Simulation summary

Formula; Space group; Case; Theory; Result; lab value
In1 Li3; Fm3̄m; on the lattice of Li3Hg; revPBE; "single-crystal elastic constant C44 34.28 GPa; Poisson's ratio (Voigt–Reuss–Hill average) 0.276; longitudinal wave speed c_L in a polycrystal 4.459 km s⁻¹; transverse elastic wave velocity in the polycrystal 2.481 km s⁻¹; elastic-constant Debye temperature T_D 320.2 K"; -
Cr3 Fe1 Si4; R3; -; MACE-MPA-0 (machine-learned potential); single-crystal elastic constant C44 108.9 GPa; -
Co2 Hf1 V2; I4/mmm; -; MACE-MPA-0 (machine-learned potential); "single-crystal elastic constant C44 46.32 GPa; Poisson's ratio (Voigt–Reuss–Hill average) 0.385; longitudinal wave speed c_L in a polycrystal 4.538 km s⁻¹; transverse elastic wave velocity in the polycrystal 1.963 km s⁻¹; elastic-constant Debye temperature T_D 271.6 K"; -
Al1 Ga2 In1 S6; R3; -; SevenNet-l3i5 (machine-learned potential); "single-crystal elastic constant C44 14.02 GPa; Poisson's ratio (Voigt–Reuss–Hill average) 0.387; longitudinal wave speed c_L in a polycrystal 5.204 km s⁻¹; transverse elastic wave velocity in the polycrystal 2.238 km s⁻¹; elastic-constant Debye temperature T_D 279.9 K"; -
B2 ScAl; Pm3̄m; -; r²SCAN; "single-crystal elastic constant C44 99.06 GPa; Poisson's ratio (Voigt–Reuss–Hill average) 0.261"; -
C2 Hf1 Si1; R3m; -; PET-OMAD-S (machine-learned potential); "single-crystal elastic constant C44 21.19 GPa; Poisson's ratio (Voigt–Reuss–Hill average) 0.353"; -
Hg1 Se1 Sn1 Te1; P4/mmm; -; PET-MAD-S 1.6 (machine-learned potential); "single-crystal elastic constant C44 14.07 GPa; Poisson's ratio (Voigt–Reuss–Hill average) 0.312; longitudinal wave speed c_L in a polycrystal 3.182 km s⁻¹; transverse elastic wave velocity in the polycrystal 1.663 km s⁻¹; elastic-constant Debye temperature T_D 182.6 K"; -
Ni; Fd3̄m; -; PBE; "single-crystal elastic constant C44 87.94 GPa; largest atomic spin magnetic moment 0.597 Bohr magnetons; Poisson's ratio (Voigt–Reuss–Hill average) 0.303; longitudinal wave speed c_L in a polycrystal 5.673 km s⁻¹; transverse elastic wave velocity in the polycrystal 3.018 km s⁻¹; elastic-constant Debye temperature T_D 445.1 K"; "Ni (Fm-3m): ordered moment 0.6 μB (for Ni, reduced to saturation at 0 K), Poisson's ratio 0.3 (annealed), longitudinal speed of sound 6.04 km/s (polycrystal, 295 K), transverse speed of sound 3000 m/s (298 K); Ni (fcc, Fm-3m): Debye temperature 375 K"
Mg2 P2 Pb1; P4̄m2; -; MACE-MPA-0 (machine-learned potential); "single-crystal elastic constant C44 5.12 GPa; Poisson's ratio (Voigt–Reuss–Hill average) 0.400"; -
Ba2MgS3; P-6; -; SevenNet-0 (machine-learned potential); "single-crystal elastic constant C44 10.30 GPa; Poisson's ratio (Voigt–Reuss–Hill average) 0.303; longitudinal wave speed c_L in a polycrystal 4.203 km s⁻¹; transverse elastic wave velocity in the polycrystal 2.235 km s⁻¹; elastic-constant Debye temperature T_D 219.4 K"; -
As1 Ba1 Cl1 Sr1; P4/mmm; -; r²SCAN; "single-crystal elastic constant C44 14.46 GPa; Poisson's ratio (Voigt–Reuss–Hill average) 0.242; longitudinal wave speed c_L in a polycrystal 3.984 km s⁻¹; transverse elastic wave velocity in the polycrystal 2.324 km s⁻¹; elastic-constant Debye temperature T_D 239.2 K"; -
ordered Sn₀.₂₅Si₀.₇₅; R3m; -; PBEsol; single-crystal elastic constant C44 41.70 GPa; -